Computed values

Bi6Ag3PtNi2 [R-3], (0001)-plane biaxial strain: +0.5% by PBEsol → volume 23 Å³/atom
Mo7Nb [P4/mmm] by PBEsol → volume 16 Å³/atom
Bi2IrLiO6 [R3], (11-20)-plane biaxial strain: -1.2% by PBEsol → volume 12 Å³/atom
NbZr2 [Cmcm] by HSEsol → volume 21 Å³/atom
Ta4CSb2P [P-3m1] by HSE06 → volume 17 Å³/atom
ZnMg3Si2O8 [Cm] by r2SCAN → volume 9 Å³/atom
IrMgSb [F-43m] by HSE06 → volume 20 Å³/atom
GaInSTe2 [Cc], (001)-plane biaxial strain: -0.5% by PET-OMat-S (machine-learned potential) → volume 33 Å³/atom
SnPb4S5 [I4/mmm] by PET-OMAD-S (machine-learned potential) → volume 25 Å³/atom
Mo2Ta3 [R-3m] by PET-OMat-S (machine-learned potential) → volume 17 Å³/atom
Heusler GaNi2Ti [Fm-3m] by LDA → volume 12 Å³/atom; vs lab value: volume 12.71 Å³/atom (diffraction)
Na2CaGeCl6 [R3], -2.25% biaxial strain in the (0001) plane by vdW-DF-C09 → volume 25 Å³/atom
MgScAlO4 [Imma] by OFR2 → volume 11 Å³/atom
half-Heusler CdNaAs by AM05 → volume 23 Å³/atom; vs lab value: CdNaAs (Pnma): volume 22.71 Å³/atom (diffraction)
Be2MgTe3 [Cc] by PET-OMAD-S (machine-learned potential) → volume 25 Å³/atom
Sr4SbAs3H4 [Cm] by r2SCAN → volume 23 Å³/atom
LaScAl2 [Fm-3m] by vdW-DF3-opt1 → volume 23 Å³/atom
NiMnFe [I4mm] by PBEsol (remark: doubtful) → volume 10 Å³/atom
Sn3Nb4Sc4Ge [I4mm] by PET-OMat-S (machine-learned potential) → volume 21 Å³/atom
PbSe2 [I4/mcm] by optB88-vdW → volume 29 Å³/atom
InAuIrZr [F-43m] by optB88-vdW → volume 19 Å³/atom
ZnN6 [P21/c] by HSE06+D3(BJ) → volume 14 Å³/atom
Sr2Mg4BiSb3 [Amm2] by PBEsol → volume 29 Å³/atom
β-PbO2 [P42/mnm], +2.4% biaxial strain in the (100) plane by HSE06 → volume 14 Å³/atom; vs lab value: unstrained PbO2 (P42/mnm): volume 13.87 Å³/atom (diffraction)
PbSnTl2S3 [Cm] by r2SCAN+rVV10+SOC → volume 27 Å³/atom
Ru3Nb2La [P4/mmm], (100)-plane biaxial strain: +1.6% by HSE06 → volume 18 Å³/atom
Fe4TiSc [F-43m] by PBEsol (remark: doubtful) → volume 13 Å³/atom
Zn4Mg [I4/m] by MACE-MPA-0 (machine-learned potential) → volume 16 Å³/atom
wurtzite CdSe [P63mc], +0.75% uniaxial strain along [11-20] by MS-B86bl → volume 30 Å³/atom; vs lab value: unstrained CdSe (P63mc): volume 28.05 Å³/atom (diffraction)
In2CdSiO6 [R3], (0001)-plane biaxial strain: +2.25% by PET-OMAD-S (machine-learned potential) → volume 12 Å³/atom
Hf4AlPb [I422] by PBEsol → volume 21 Å³/atom
CuSr2LiSb2 [P-6m2] by PBEsol → volume 26 Å³/atom